Computed values

CsHg4Bi3 (space group P4/mmm) was studied in M06-SX, where its calculated energy gap equals 0.0 eV. Sr3Mg4La (space group P4/mmm) was studied in r2SCAN, where its calculated energy gap equals 0.0 eV. YLuCu2In4 (space group Amm2) was studied in PBEsol, where its calculated energy gap equals 0.0 eV. Within HSE06, Sr4NbSb3O14 (space group Cm) (-2% biaxial strain in the (001) plane) is found to have a calculated energy gap of 2.6 eV. Ga2Al3N5 (space group C2/m) was studied in GW (G0W0@PBE), where its calculated energy gap equals 3.9 eV. Experimentally, Al0.6Ga0.4N (alloy, wurtzite, P63mc) has a band gap of 4.72 eV (film, 295 K, optical transmission). Cs2Rb2KCuP2 (space group R-3m) was studied in HSE06, where its calculated energy gap equals 1.4 eV. Within mBEEF, MoAs (space group Cmcm) is found to have a calculated energy gap of 0.0 eV. Within PBEsol+U, ScPd3B (space group Pm-3m) is found to have a calculated energy gap of 0.0 eV. Ag4SiGeS6 (space group Cm) (under 4 GPa pressure) was studied in HSE06, where its calculated energy gap equals 2.0 eV. CsCl-type PdIn was studied in HSE06, where its calculated energy gap equals 0.0 eV. Measurements on it find a band gap of 0 eV (B2, a metal, no gap). Within r2SCANh, C14H10 (space group P21) (at 1 GPa) is found to have a calculated energy gap of 3.4 eV. 1T-VS2 (under 3 GPa pressure) was studied in HSE06+D3(BJ), where its calculated energy gap equals 0.0 eV. CsLiSn4Cl10 (space group I422) was studied in HSE06@PBE, where its calculated energy gap equals 3.8 eV. GdIn4 (space group P21/m) was studied in HSEsol, where its calculated energy gap equals 0.0 eV. Ba3HfTiMnO9 (space group P3m1) was studied in HSE06, where its calculated energy gap equals 3.1 eV. high-pressure clinoenstatite (MgSiO3) (space group C2/c) was studied in SCAN0, where its calculated energy gap equals 7.8 eV. When MgSiO3 (enstatite, Pbca) is measured, the band gap is 8.8 eV (300 K, normal-incidence specular reflectance).